According to MACE-MPA-0 (machine-learned potential), Pd₂NiIn₄ (#166) has a volume of 21.1 Å3/atom.
At the GGA-PBEsol level, MoPtNi2 (I4/mmm) shows a volume of 12.7 Å3/atom.
According to GGA-PBEsol, Zr₄AgZn₃ (#123) has a volume of 18.2 Å3/atom.
When PtB (P63/mmc) is measured, the volume is 9.91 Å³/atom (diffraction). At the DFT-LDA level, PtB (#194) shows a volume of 10.7 Å3/atom.
At the GGA-PBEsol level, ordered Sn₀.₁Ge₀.₃Si₀.₆ (#44) (+3% (100) biaxial strain) shows a volume of 23.0 Å3/atom.
According to GGA-PBEsol, AuInSn (#186) has a volume of 23.7 Å3/atom.
According to HSE, ordered SrHf₀.₅Zr₀.₅P₂ (#10) has a volume of 22.8 Å3/atom.
According to vdW-DF, SrIrZn (#187) has a volume of 24.4 Å3/atom.
According to HSE12s, InBPSb (Pmm2) has a volume of 21.2 Å3/atom.
According to r²SCAN, Sr2AuP (Fm-3m) has a volume of 26.5 Å3/atom.
According to HSE, VAu (#129) (pressurized to 16 GPa) has a volume of 14.3 Å3/atom.
According to r²SCAN, Al₃B₂As₅ (#160) (+1.2% (101̄0) biaxial strain) has a volume of 19.5 Å3/atom.
According to HISS, ScPt2Zn (Fmmm) has a volume of 15.6 Å3/atom.
At the r²SCAN+SOC level, In₄Bi (#164) shows a volume of 28.1 Å3/atom.
According to r²SCAN, BaAuGe3 (I4mm) has a volume of 22.7 Å3/atom.
Experimentally, unstrained Cu3SbS4 (I-42m) has a volume of 19.55 Å³/atom (diffraction). At the PET-MAD-S 1.6 (machine-learned potential) level, famatinite Cu3SbS4 (I-42m) (+2.4% biaxial strain in the (100) plane) shows a volume of 19.7 Å3/atom.